First-principles data

cubic perovskite BZO, strained +1.5% in shear between [001] and [110] by GGA-PBEsol -> energy relative to the unstrained structure 0.886 meV/atom, shear stress τ 1.297 GPa
Pb₃S₂Se in I4/mmm, (001) plane strained biaxially by +1% by GGA-PBEsol -> unit cell dimension a 4.267 Å, cell length c 17.87 Å, calculated density 7.804 g/cm3, mean NN distance 2.946 Å, shortest Se nearest-neighbour distance 3.018 Å, distance from Se to its farthest first-shell neighbor 3.037 Å
W₂GeSi₃ in Cm, uniaxially strained by +2% along [001] by r2SCAN meta-GGA -> unit cell dimension a 8.538 Å, b 3.226 Å, cell length c 6.617 Å, calculated density 10.37 g/cm3, mean NN distance 2.596 Å, shortest Si nearest-neighbour distance 2.574 Å
indium(III) nitride in P-6m2 by PBE+D3(BJ) -> atomic volume 13.4 A^3/atom [experimental value: InN (P63mc): volume 15.39 Å³/atom (diffraction)]
cadmium(II) chloride in P4₂/mnm by r2SCAN meta-GGA -> atomic volume 25.5 A^3/atom [experimental value: CdCl2 (R-3m): volume 24.94 Å³/atom (diffraction)]
In2SbAs in Cm, Cm order by PET-OMat-S (machine-learned potential) -> E_form -0.16 eV atom⁻¹
NbV3O8 in Cmmm, +2.25% shear strain between [001] and [010] by GGA-PBE -> total magnetic moment per atom 0.33 μB/atom
FeNiB in Fmmm, -3% biaxial strain in the (010) plane by GGA-PBE -> unit cell dimension a 4.086 Å, b 7.227 Å, cell length c 7.017 Å, calculated density 8.036 g/cm3, mean NN distance 2.107 Å, shortest Ni nearest-neighbour distance 2.155 Å
AlB2N3 in Cmc21, at 12 GPa by GGA-PBE -> calculated lowest direct band-gap energy E_dir 4.301 eV
SrCaTiFeO₆ in F-43m by GGA-PBE -> DOS near EF (about ±0.2 eV) 0.321 states/eV per atom, degree of spin polarisation around EF -99.42 %, maximum local spin moment 1.642 μB
CuCdScO₃ in P3m1 by MACE-MPA-0 (machine-learned potential) -> softest optical mode frequency at q = 0 (negative if unstable) 42.11 cm^-1
LaNiIn₂ in Cmmm by GGA-PBEsol -> atomic volume 23.1 A^3/atom
ZrSnS₂Se₂ in Pm, (100) plane strained biaxially by +1.2% by PBE+D3(BJ) -> unit cell dimension a 5.866 Å, b 3.722 Å, cell length c 6.652 Å, calculated density 4.940 g/cm3, mean NN distance 2.590 Å, shortest Se nearest-neighbour distance 2.673 Å
rock salt hafnium monoboride in Fm-3m by TPSS -> calculated energy band gap 0.00 eV [experimental value: band gap 0 eV (cubic, a metal, no gap)]
CdMnSeTe in Cm, uniaxial ε_[100] = +1.5%, ε⊥ = 0 by HSE06 hybrid DFT -> calculated energy band gap 1.53 eV
Sn₃Se₂Te in I4/mmm by PET-OMat-S (machine-learned potential) -> softest optical mode frequency at q = 0 (negative if unstable) -52.32 cm^-1
scheelite-type KTcO4 in I41/a, at 6 GPa by DFT-LDA -> atomic volume 13.5 A^3/atom [experimental value: KTcO4 (I41/a) at ambient pressure: volume 16.99 Å³/atom (diffraction)]
Hf2TiMoSi4 in Pmmm, at 4 GPa by PW91 -> DOS near EF (about ±0.2 eV) 0.610 states/eV per atom
LaYAl₂O₆ in P4/mmm by r2SCAN meta-GGA -> calculated energy band gap 3.69 eV
α-B in R-3m, -2.4% biaxial strain in the (10-10) plane, other dimensions held by GGA-PBEsol -> electron band mass 1.61 m0 [experimental value: unstrained B (β-rhombohedral, R-3m): electron mass 4.5 m_e]
LuAgV₄O₁₂ in P-1, (001) plane strained biaxially by +1% by r2SCAN+D3(BJ) -> calculated lowest direct band-gap energy E_dir 1.696 eV
α-stannous oxide by rev-vdW-DF2 (remark: without LO-TO splitting) -> highest phonon wavenumber at q = 0 (without LO–TO splitting) 444 cm^-1
FeB-type hafnium monosilicide by r2SCAN meta-GGA (remark: doubtful: it includes the strain energy of another functional's geometry) -> E_form -0.85 eV atom⁻¹ [experimental value: formation enthalpy -142 kJ/mol (298 K)]
BiSbTe₃ in P2₁/m by optB88-vdW -> GH 17.72 GPa, Young's modulus E in the Hill approximation 44.09 GPa, ν_VRH 0.244
BaAg₂SnS₄ in I222, strained +2.25% in shear between [100] and [010] by revPBE -> hole effective mass (harmonic mean over directions) 0.495 m0, energy relative to the unstrained structure 0.599 meV/atom, shear stress τ 0.306 GPa
YSc₂Ga₃N₆ in C2 by DFT-LDA (remark: doubtful: it includes the strain energy of another functional's geometry) -> E_form -1.25 eV atom⁻¹
W₃MoSe₈ in P-6m2 by HSE06@PBE -> calculated energy band gap 1.34 eV
In₆P₅Sb in Cm by GGA-PBEsol -> E_form -0.16 eV atom⁻¹
In₄N₃As in Amm2, (010) plane strained biaxially by -2% by GGA-PBE -> distance from As to its farthest first-shell neighbor 2.528 Å, perpendicular strain ε⊥ along the (010) normal 1.775 %
RbLiSe₂ in P6₃/mmc by PET-OMat-S (machine-learned potential) -> E_form -0.72 eV atom⁻¹
CoCuGaSb in Pmc2₁, (001) plane strained biaxially by -1% by GGA-PBEsol -> atomic volume 15.0 A^3/atom
GeSiO4 in P21, +3% uniaxial strain along [100] by GGA-PBE (remark: doubtful) -> hole effective mass (harmonic mean over directions) 2.857 m0